DFT results

compound	space group	method	result	experiment
A15 Ta3Au	No. 223	PET-OMAD-S (machine-learned potential)	longitudinal sound speed in the polycrystalline material 4.013 km/s; S-wave velocity of the polycrystalline material 1.958 km/s; Debye temperature Θ_D from the average sound velocity 253.0 K	-
Si4 Ti1 V1	No. 22	r2SCAN	density of states within about 0.2 eV of the Fermi energy 0.311 states/eV per atom; isotropic shear modulus μ (Hill approximation) 135.7 GPa; VRH Young's modulus 319.9 GPa; isotropically averaged Drude plasma energy 3.905 eV; mean ρ_0 × λ over crystal directions 18.93 10⁻¹⁶ Ω m²; Poisson's ratio (Voigt–Reuss–Hill average) 0.179	-
wurtzite ZnSe	P63mc	PBE	mean atomic volume 23.6 A^3/atom	volume = 22.39 Å³/atom (diffraction)
rock salt ZrC	-	revPBE	density of states within about 0.2 eV of the Fermi energy 0.155 states/eV per atom; Fermi velocity averaged over the Fermi surface 5.626 10⁵ m/s; isotropically averaged Drude plasma energy 3.147 eV; mean ρ_0 × λ over crystal directions 32.14 10⁻¹⁶ Ω m²	-